Simulation summary

monoclinic LiCa3Ni8O16 (No. 6), (10-1)-oriented surface / r2SCAN / specific surface energy 1.25 J/m^2
tetragonal HfNb4N (No. 139), spin-orbit: if heavy / derived from Eliashberg theory (on r²SCAN's linear response, with PBEsol's spin-orbit correction) / depairing critical current density in the clean limit 54 MA/cm²
tetragonal CdIn (No. 109) / r²SCAN, for the best-conducting or the mean polarisation / lowest plasmon energy for the electric field along the most conductive direction or averaged over directions 9.20 eV
ReBe3 (Pm-3m) / r2SCAN / calculated density 9.23 g/cm^3 / atomization energy per atom 4.91 eV atom⁻¹ / density of states at the Fermi level 0.329 per eV per atom
rhombohedral Zn3Al (No. 166) / G₀W₀@r²SCAN / G0W0 electron lifetime at 2 eV 17.8 fs / electron IMFP at 2 eV (G0W0) 28.2 nm / electron IMFP at 5 eV (G0W0) 4.9 nm / inelastic lifetime τ of 2 eV holes in the G0W0 approximation 16.4 fs / hot-hole inelastic mean free path λ_h at 2 eV from one-shot GW 20.8 nm
orthorhombic FeCoB2 (No. 26) / r²SCAN, harmonic / lowest zone-center optical phonon frequency from r2SCAN (imaginary modes shown as negative) 212 cm-1 / highest Γ-point phonon frequency without LO-TO splitting (r2SCAN) 766 cm-1 / ω_min at cell-doubling q-points (r2SCAN, negative if imaginary) 132 cm-1 / frequency of the most unstable phonon mode from r2SCAN (negative, or 0 if all modes are stable) 0 cm-1 / maximum phonon energy ħω_max (r²SCAN) 781 cm-1 / centre of gravity of the r²SCAN vibrational density of states 412 cm-1
Ni3MnO6 (R3), double counting: following, bands: r2scan, kelvin: 600, wavelength: 633 / r²SCAN+DMFT at 600 K with no U on the anions, paramagnetic, at long wavelengths / long-wavelength refractive index from DMFT 3.60
orthorhombic PbMnSBr2 (No. 63), wavelength: 193 / HSE06 with independent particles / optical absorption coefficient at 193 nm (HSE06 bands) 127.40 per μm / independent-particle optical dielectric constant from the HSE06 band structure 5.43 / Abbe value based on the HSE06 electronic structure 15.5
orthorhombic Y5In2O2 (No. 74), (011)-oriented surface / r2SCAN / specific surface energy 0.92 J/m^2
trigonal Cd3Te2S (No. 157), carriers: both / HSE06 with spin-orbit coupling where it matters, over all directions / CBM effective mass 0.13 m₀
orthorhombic ordered InAs0.2P0.8 (No. 36), (510)-oriented surface / r²SCAN+rVV10 / ionisation energy 5.32 eV
tetragonal ordered Ge0.5Si0.5O2 (No. 82), temperature: 300 / HSE06 / lattice thermal conductivity (LTC) along the highest-LTC direction, HSE06-BTE, 300 K 11.59 W/(m K) / mean lattice contribution to the thermal conductivity at 300 K with all elements monoisotopic (Boltzmann equation, HSE06) 10.60 W/(m K) / fractional four-phonon scattering rate Γ_4/Γ_tot of heat-carrying phonons at 300 K from the HSE06 Boltzmann transport equation (BTE) 41.9 % / Λ at κ_cum/κ_L = 0.5 (HSE06 phonon BTE, 300 K) 17.5 nm / a-axis lattice thermal conductivity at 300 K (BTE, HSE06) 11.59 W/(m K) / bb component of the lattice thermal conductivity tensor at 300 K (BTE with HSE06 force constants) 11.59 W/(m K)
orthorhombic SnB4S7 (No. 31) / HSE06 / lattice thermal conductivity (LTC) along the highest-LTC direction, HSE06-BTE, 300 K 5.62 W/(m K)
cubic MnRh2O4 (No. 227) / r²SCAN+U / largest atom-resolved magnetic moment 4.04 Bohr magnetons / magnetisation μ_0M 0.00 T / energy of the lowest non-ferromagnetic order relative to the ferromagnetic state -10 meV per magnetic atom
perovskite-type Sc3InB / r2SCAN / calculated density 4.21 g/cm^3 / formation energy with respect to competing phases 83 meV atom⁻¹ / density of states at the Fermi level 0.83 per eV per atom
trigonal Zn3HfTi2N6 (No. 156) / PBEsol / calculated density 7.02 g/cm^3 / formation energy with respect to competing phases 56 meV atom⁻¹
LuNi2O4 (Fd-3m) / r2SCAN / net magnetization 0.43 μB/atom
monoclinic CsNdW2O8 (No. 15) / HSE06 (remark: 4f levels left out) / computed E_g (direct) 5.22 eV / computed E_g^SOC 5.14 eV
orthorhombic LaTiO3, double counting: following, kelvin: 600 / r²SCAN+DMFT at 600 K, paramagnetic / largest dynamically screened local magnetic moment along a single axis in the paramagnetic phase (DMFT) 0.89 Bohr magnetons
cubic Mg4Cu3ZnGe4 (No. 215) / r²SCAN+rVV10 / shear modulus μ 40 GPa / modulus of elasticity in tension 104 GPa
Sr3InAs3 (Pnma) / r²SCAN+rVV10 / hole effective mass in the lightest direction 0.26 m₀ / largest principal effective mass of holes 1.26 m₀ / valence-band DOS effective mass 0.67 m₀ / energy separation between the highest and second-highest valence bands at the VBM k-point 0.06 eV / smallest energy separation to the next band among states near the valence band maximum 0.01 eV / absolute VBM offset between spin channels 0.00 eV
Au2In3 (P-3m1) / r²SCAN with the coupling to phonons / linear specific heat coefficient at the r2SCAN level 7.20 mJ/(mol K²)
rhombohedral Ge3Ir2Te3 (No. 148), temperature: 300, bands: hse06, carriers: holes, doping: 19 / perturbation theory (r²SCAN) / AMSET input high-frequency relative permittivity 17.6
monoclinic MoTe2 (No. 11) / vdW-DF-cx / average volume per atom 24.9 Å3/atom; vs experimental value: MoTe2 (P63/mmc): volume 24.96 Å³/atom (diffraction)